Calculated properties

Formula  Space group  Case  Functional  Remark  Highest phonon wavenumber at q = 0 (without LO–TO splitting) [1/cm]  observed
ordered Zr0.5Ti0.5O2  P-42_1m  +2% uniaxial strain parallel to [001]  PBEsol  without LO-TO splitting  781  unstrained Zr0.5Ti0.5O2 (zirconium titanate, Zr/Ti disordered, Pbcn): highest zone-centre phonon = 790 cm⁻¹ (powder, Raman spectroscopy)